[HSE06] KSc(CO₃)₂ (R3̄, rhombohedral): calculated energy gap = 5.81 eV
[HSE06] Bi₃O₂S₂I (P4nc, tetragonal): calculated energy gap = 1.77 eV
[r²SCAN] Mn₄Co₄Rh₄SnSb₃ (P4̄3m, cubic): calculated energy gap = 0.00 eV
[HSE06] Hg3InAs3Se9 (I222): calculated energy gap = 2.29 eV
[HSE06] Ga3AlSbAs3 (R3m): calculated energy gap = 0.99 eV
[HSE06] pyrope garnet Mg₃Al₂Si₃O₁₂: calculated energy gap = 7.06 eV; vs measured: band gap = 8.7 eV (pyrope, 300 K, normal-incidence specular reflectance)
[r²SCAN] Co2Ni (Pnma): calculated energy gap = 0.00 eV
[r²SCAN] CaBe₂N₂ (I4/mcm, tetragonal): calculated energy gap = 2.93 eV
[HSEsol] SrZnOTe (P6₃mc, hexagonal): calculated energy gap = 2.85 eV
[r2SCAN+rVV10] Ca₃Ge₄S₇ (R3, rhombohedral): calculated energy gap = 1.96 eV
[HSE06] pyrite platinum pernitride: calculated energy gap = 2.54 eV
[HSE06] BaCaGeO4 (Pnma): calculated energy gap = 5.54 eV
[r2SCAN+rVV10] MoTeO₆ (P2₁, monoclinic): calculated energy gap = 2.62 eV
[HSE06] 1T-vanadium diselenide: calculated energy gap = 0.00 eV
[HSE06] Ac₂AlP₃ (Pnma, orthorhombic): calculated energy gap = 0.43 eV
[HSE06+D3] calcium hydride (P3̄m1, trigonal): calculated energy gap = 2.22 eV
[r²SCAN] cobalt mononitride (P4₂/mnm, tetragonal): calculated energy gap = 0.00 eV
[HSE06] GeIrO₄ (Cmmm, orthorhombic): calculated energy gap = 0.87 eV
[HSE06] MnGe₁₆MoSi₆O₄₈ (P1, triclinic): calculated energy gap = 1.85 eV
[QSGW] BeAl2O4 (Imma): calculated energy gap = 9.68 eV; vs measured: BeAl2O4 (Pnma): band gap = 9.0 eV (single crystal, 300 K, estimate from VUV reflection and luminescence excitation spectra)
[r²SCAN] CsZr₆Se₈ (Pmm2, orthorhombic): calculated energy gap = 0.00 eV
[HSE06+D3] Bi₃GaAl₂Mo₂Se₁₃ (P312, trigonal): calculated energy gap = 0.86 eV
[HSE06] In₂Cr₃O₁₂ (R3̄, rhombohedral): calculated energy gap = 3.86 eV
[r2SCAN+rVV10] Al₄GeSb₂Te (I4̄2m, tetragonal): calculated energy gap = 1.27 eV
[r²SCAN] Ni₂SbTe (P3̄m1, trigonal): calculated energy gap = 0.00 eV
[r²SCAN] ScTiNiSi₂ (Pmmn, orthorhombic): calculated energy gap = 0.00 eV
[HSE06] Gd₇Ti₅O₂₀ (P1, triclinic): calculated energy gap = 2.25 eV
[GW (G0W0@r2SCAN)] barium thiosilicate (P2₁/m, monoclinic): calculated energy gap = 4.90 eV
[HSE06] Mg₃Cr₂F₁₂ (P2₁2₁2, orthorhombic): calculated energy gap = 5.07 eV
[HSE06] Ra₅N₃ (R3̄m, rhombohedral): calculated energy gap = 0.00 eV
[HSE06] HfTi₄N (C2/c, monoclinic): calculated energy gap = 0.00 eV
[HSE06] Rb3Zr2I7 (Pmma): calculated energy gap = 1.18 eV